Simulation summary

- In2Sc2GaN5 [C2/m]: r²SCAN Debye temperature (elastic) 627.9 K
- WNi2Au [P4/mmm]: MACE-MPA-0 (machine-learned potential) lowest zone-center optical phonon frequency (negative if imaginary) 67.81 1/cm
- GeSi3O8 [Cmmm]: r²SCAN theoretical E_gap 4.8 eV
- CaYCuSi [F-43m]: r2SCAN+rVV10 heat of formation -0.4 eV per atom
- La2O2S [I4/mmm]: PBEsol mean atomic volume 19 A^3/atom [measured: La2O2S (P-3m1): volume = 19.70 Å³/atom (diffraction)]
- PtCu2Zn3 [P4/mmm], on the lattice of PtAu2Zn3: r²SCAN (remark: without LO-TO splitting) ω_max(Γ) 153 1/cm
- W2InKO8 [P-3m1], lattice parameters set to RbInW2O8 values: HSE06 theoretical E_gap 6.3 eV
- CuPdMnGe2 [I-4m2]: LAK density of states within about 0.2 eV of the Fermi energy 0.307 states/eV per atom, spin polarisation near the Fermi level 6.15 %, largest on-site spin moment 4.152 μ_B
- NbTl2FrSe2S2 [Fmm2]: r2SCAN+D3(BJ)-ATM mean high-frequency relative permittivity 5.835, n_∞ (orientational average) 2.416
- Sb4S3SeTe2 [R3m]: rVV10 (remark: doubtful: the gap is so narrow that the bands may be inverted) hole effective mass m_h* harmonically averaged over directions 0.254 mₑ
- orthorhombic perovskite GaLaO3, [001]–[010] shear strain: +3%: DD-RSH-CAM theoretical smallest direct gap 6.829 eV [measured: unstrained GaLaO3 (orthorhombic perovskite, Pnma): band gap = 4.4 eV]
- AgPN2 [I-42d]: LDA mean atomic volume 11 A^3/atom
- BiNaK2 [F-43m]: PBEsol (remark: doubtful) lowest zone-center optical phonon frequency (negative if imaginary) 69.50 1/cm
- YOs2Si2 [I4/mmm]: HSE06 theoretical E_gap 0.0 eV
- chalcopyrite SnZnP2 [I-42d], uniaxially strained by -0.8% along [001]: PBEsol mean atomic volume 22 A^3/atom
- TlNi2Fe2 [R-3m]: SevenNet-0 (machine-learned potential) compression modulus 104 GPa
- Ruddlesden-Popper Cd2Rb3Cl7: optB88-vdW (remark: without LO-TO splitting) ω_max(Γ) 247 1/cm
- SrBaS2O8 [R-3], pressurized to 10 GPa: HSE06 lowest zone-center optical phonon frequency (negative if imaginary) 35.41 1/cm
- W3Si4 [I4/mmm]: TM heat of formation -0.5 eV per atom
- Ga2CoV [P4/mmm]: OFR2 (remark: doubtful: it includes the strain energy of another functional's geometry) heat of formation -0.2 eV per atom
- CdGe2As2 [R-3m]: rev-vdW-DF2 mean atomic volume 21 A^3/atom
- Ag2Ca3 [Immm]: PBEsol mean atomic volume 28 A^3/atom
- PbBiVO5 [P-1], at 5 GPa: r2SCANh theoretical E_gap 3.5 eV
- AgNaBeSiSe4 [I-4]: r²SCAN mean atomic volume 23 A^3/atom